First-principles data

Compound, Symmetry, Case, Functional, Remark, Result, measured
Nb2TaHfN4, P-6m2, "P-6m2 ordering, 20% unlike pairs", DFT-r2SCAN, -, formation energy from the elements -1.4 eV atom⁻¹, -
SiHfCN, P4/mmm, -, DFT-PBE, -, density of states within about 0.2 eV of the Fermi energy 0.156 states/eV per atom; average electron speed at the Fermi level 11.28 10⁵ m/s, -
GeSiN2O, P21, +1.5% biaxial strain in the (100) plane, SevenNet-0 (machine-learned potential), -, average volume per atom 13 Å^3/atom, -
Mo3WSe8, Imm2, -, r2SCAN+rVV10, doubtful: it includes the strain energy of another functional's geometry, formation energy from the elements -0.7 eV atom⁻¹, -
AlGa5N2P4, Cm, -, DFT-PBEsol, -, "calculated direct gap E_g,dir 0.269 eV", -
Ta2TiC3, C2/m, -4.5% uniaxial strain along [100], DFT-PBEsol, -, longest C–neighbour distance in the first coordination sphere 2.243 Å; mean transverse normal strain 0.889 %, -
Sb2S3, Pnma, -, PBE0, -, "calculated direct gap E_g,dir 2.468 eV", "smallest direct gap = 1.72 eV (single crystal, optical absorption)"
trizirconium tetranitride (Zr3N4), I-43d, -, DFT-PBEsol, -, theoretical density 5.022 g cm⁻³; nearest-neighbor distance averaged over all atoms 2.063 Å; unit-cell edge length a 7.583 Å; avg. NN distance at the Zr site (4 neighbors) 2.063 Å, "Zr3N4 (cubic (c-Zr3N4), I-43d): density = 7.15 g/cm³"
Cu4PtNi2Al, R-3m, at 6 GPa, DFT-PBEsol, -, average volume per atom 12 Å^3/atom, -
cubic CaTiO3, Pm-3m, -, DFT-PBE, -, unit-cell edge length a 3.882 Å; theoretical density 3.858 g cm⁻³; nearest-neighbor distance averaged over all atoms 2.102 Å, "a = 3.897 Å (cubic perovskite); CaTiO3 (perovskite, Pnma): density = 4 g/cm³ (specific gravity)"
NbW3S8, -, "sheet, -1.2% uniaxial strain along a shortest lattice vector", DFT-PBE, -, density of states within about 0.2 eV of the Fermi energy 0.328 states/eV per atom, -
PbFe4Si3, R3, -, MACE-MPA-0 (machine-learned potential), without LO-TO splitting, top zone-centre optical mode 352 cm⁻¹, -
C14 HfFe2, P63/mmc, on the lattice of TiFe2, DFT-PBEsol, -, magnetization M 0.3 μB per atom, "unstrained HfFe2 (MgCu2 type, Fd-3m): saturation moment per atom = 0.973 μB"
Ti3Zr2Ba2O12, R-3, -, DFT-PBEsol, -, formation energy from the elements -3.2 eV atom⁻¹, -
NiCoRu2Si8, R3m, -, DFT-PBEsol, -, unit-cell edge length a 3.800 Å; unit-cell parameter c 39.50 Å; theoretical density 5.491 g cm⁻³; nearest-neighbor distance averaged over all atoms 2.345 Å, -
MnMgOSe, Pm, +2% isotropic strain within the (010) plane, DFT-PBE, -, max. atomic spin moment m_s 3.911 μ_B; energy relative to the unstrained structure 5.123 meV/atom; avg. in-plane stress (+ = tension) 2.728 GPa, -
Ti2SiGe, Pmmm, -3% strain applied along the [001] axis, DFT-PBE, -, density of states within about 0.2 eV of the Fermi energy 0.568 states/eV per atom, -
InY2N3, P-3m1, +2% strain applied along the [0001] axis, DFT (LDA), -, unit-cell edge length a 3.366 Å; unit-cell parameter c 16.61 Å; theoretical density 6.823 g cm⁻³; nearest-neighbor distance averaged over all atoms 2.380 Å; shortest Y nearest-neighbour distance 2.367 Å; longest Y–neighbour distance in the first coordination sphere 2.413 Å, -
Hf3Se5Te, -, "two-dimensional crystal, biaxial in-plane strain ε = -1.2%", PW91, -, EA 5.0 eV, -
Ni2Pt, Cmmm, -, MACE-MPA-0 (machine-learned potential), -, formation energy from the elements -0.1 eV atom⁻¹, -
Mo3WS8, Cm, -2% strain applied along the [010] axis, PBE+D3(BJ), -, energy relative to the unstrained structure 5.240 meV/atom; axial stress under uniaxial loading (tensile positive) -4.817 GPa, -
FeBi2ScO6, R3, -, PET-OMat-S (machine-learned potential), -, polycrystalline shear modulus in the Voigt-Reuss-Hill approximation 48.40 GPa; isotropic Young's modulus in the Voigt–Reuss–Hill (VRH) scheme 125.6 GPa; elastic constant C11 205.8 GPa; elastic constant C12 104.9 GPa; elastic constant C13 50.50 GPa; elastic constant C33 141.0 GPa, -
SnZrPb2O6, P4mm, -, revTPSS, -, effective mass of electrons 0.34 m_0, -
Ge2SbInS5, P3m1, -, DFT-PBE, -, effective mass of electrons 0.45 m_0, -
perovskite KCoF3, Pm-3m, -, DFT-PBE, -, calculated band-gap energy 0.0 eV, -
SnSi5, Imm2, -, DFT-PBE, -, average volume per atom 23 Å^3/atom, -
rock-salt zirconium mononitride, Fm-3m, -, DFT-PBEsol, -, average volume per atom 12 Å^3/atom, volume = 11.99 Å³/atom (diffraction)
elemental tin (Sn), Fd-3m, at a pressure of 8 GPa, DFT-r2SCAN, -, average volume per atom 31 Å^3/atom, Sn (Fd-3m) at ambient pressure: volume = 34.19 Å³/atom (diffraction)
ZrHf3O8, I-42m, +2.4% isotropic strain within the (100) plane, DFT-PBE, -, calculated band-gap energy 4.3 eV, -
Ga3P2As, C2221, -, DFT-PBE, -, theoretical density 4.403 g cm⁻³; nearest-neighbor distance averaged over all atoms 2.402 Å; unit-cell edge length a 5.585 Å; cell length b 16.74 Å; unit-cell parameter c 5.583 Å, -
CuAu-ordered Ga2PAs, -, -, r2SCAN+D3(BJ), -, elastic constant C33 111.2 GPa; elastic constant C44 69.10 GPa; Poisson's ratio from the Hill-averaged bulk and shear moduli 0.229; Vickers hardness (empirical model) 8.032 GPa; longitudinal sound speed in the polycrystalline material 5.610 km/s; transverse wave speed c_T in a polycrystalline solid 3.328 km/s, -
CrN, I4/mmm, -, LAK, -, max. atomic spin moment m_s 2.660 μ_B, "CrN (NaCl type): ordered moment = 2.4 μB (for Cr, low temperature, neutron diffraction)"